DFT results

Within DFT-PBEsol, MgSrSi in P-6m2 is found to have a density of 2.877 g/cm³, a mean distance to the nearest neighbour of 2.902 Å, a lattice constant a of 4.540 Å, a lattice constant c of 4.526 Å and a mean distance from the Mg site to its 3 nearest neighbours of 2.621 Å.
δ-TiH2 ((001) plane strained biaxially by -1.5%) was studied in DFT-PBEsol, where its density equals 3.946 g/cm³, its mean distance to the nearest neighbour equals 1.897 Å, its shortest distance from Ti to its first shell of neighbours equals 1.897 Å, its longest distance from Ti to its first shell of neighbours equals 1.897 Å and its strain normal to the (001) plane equals 3.264 %. Experiment gives unstrained TiH2 (fcc, Fm-3m) a density of 3.75 g/cm³.
CaGe in Cmcm was studied in DFT-PBEsol, where its density equals 3.897 g/cm³, its mean distance to the nearest neighbour equals 2.823 Å, its lattice constant a equals 4.492 Å, its lattice constant b equals 10.75 Å, its lattice constant c equals 3.980 Å and its mean distance from the Ca site to its 15 nearest neighbours equals 3.486 Å. In experiments on it, a = 4.57, b = 10.832, c = 3.998 Å (single crystal, 200 K, single-crystal X-ray diffraction, on the paper's own axes).
AuAg2Ga in P-6m2 was studied in DFT-PBEsol, where its density equals 12.09 g/cm³, its mean distance to the nearest neighbour equals 2.787 Å, its lattice constant a equals 2.903 Å, its lattice constant c equals 9.083 Å and its mean distance from the Ga site to its 12 nearest neighbours equals 2.827 Å.
Ni2CuSi in Fm-3m was studied in DFT-r2SCAN, where its density equals 8.071 g/cm³, its mean distance to the nearest neighbour equals 2.408 Å, its lattice constant a equals 5.561 Å and its mean distance from the Cu site to its 8 nearest neighbours equals 2.408 Å.
Within DFT-PBEsol, Cd4TeSe3 in Cm is found to have a density of 5.694 g/cm³, a mean distance to the nearest neighbour of 2.660 Å, a lattice constant a of 16.18 Å, a lattice constant b of 4.383 Å, a lattice constant c of 7.570 Å and a β of the conventional cell of 117.9 °.
Within DFT-PBEsol, antifluorite Na2Se in Fm-3m is found to have a density of 2.662 g/cm³, a mean distance to the nearest neighbour of 2.936 Å, a lattice constant a of 6.780 Å and a mean distance from the Se site to its 8 nearest neighbours of 2.936 Å. In the lab, it shows a density of 2.62 g/cm³ (298 K) and a = 6.81 Å (fluorite, X-ray diffraction).
Within DFT-r2SCAN, CaC6 in Pm-3m is found to have a density of 2.943 g/cm³, a mean distance to the nearest neighbour of 1.530 Å, a lattice constant a of 3.985 Å and a mean distance from the C site to its 5 nearest neighbours of 1.778 Å.
Within DFT-PBEsol, InB3N4 in P-43m ((001) plane strained biaxially by +1.5%) is found to have a density of 5.206 g/cm³, a mean distance to the nearest neighbour of 1.709 Å, a shortest distance from In to its first shell of neighbours of 1.972 Å, a longest distance from In to its first shell of neighbours of 1.972 Å and a strain normal to the (001) plane of -1.238 %.
TaSiC2 in P-6m2 was studied in DFT-r2SCAN, where its density equals 8.206 g/cm³, its mean distance to the nearest neighbour equals 2.015 Å, its lattice constant a equals 3.490 Å, its lattice constant c equals 4.471 Å and its mean distance from the Si site to its 5 nearest neighbours equals 2.103 Å.
AuAg3 in Fm-3m was studied in DFT-PBEsol, where its density equals 12.83 g/cm³, its mean distance to the nearest neighbour equals 2.797 Å, its lattice constant a equals 6.459 Å and its mean distance from the Ag site to its 8 nearest neighbours equals 2.797 Å.
HgCd2S2Se in I-4m2 was studied in DFT-PBEsol, where its density equals 6.016 g/cm³, its mean distance to the nearest neighbour equals 2.553 Å, its lattice constant a equals 4.205 Å, its lattice constant c equals 17.75 Å and its mean distance from the Hg site to its 4 nearest neighbours equals 2.555 Å.
Within DFT-PBEsol, Ge2O in P-3m1 is found to have a density of 6.338 g/cm³, a mean distance to the nearest neighbour of 2.290 Å, a lattice constant a of 2.906 Å, a lattice constant c of 5.778 Å and a mean distance from the Ge site to its 3 nearest neighbours of 2.290 Å.
Within DFT-r2SCAN, Nb6InSn in Pm-3 is found to have a density of 8.802 g/cm³, a mean distance to the nearest neighbour of 2.704 Å, a lattice constant a of 5.304 Å, a mean distance from Sn to its 12 nearest neighbours of 2.957 Å and a mean distance from In to its 12 nearest neighbours of 2.973 Å.
TiNbCP in P4/mmm was studied in DFT-PBEsol, where its density equals 5.896 g/cm³, its mean distance to the nearest neighbour equals 2.329 Å, its lattice constant a equals 3.293 Å, its lattice constant c equals 4.773 Å and its mean distance from the P site to its 6 nearest neighbours equals 2.348 Å.
Within DFT-PBEsol, ZnGeO3 in R-3c is found to have a density of 5.613 g/cm³, a lattice constant a of 5.167 Å and a lattice constant c of 14.28 Å.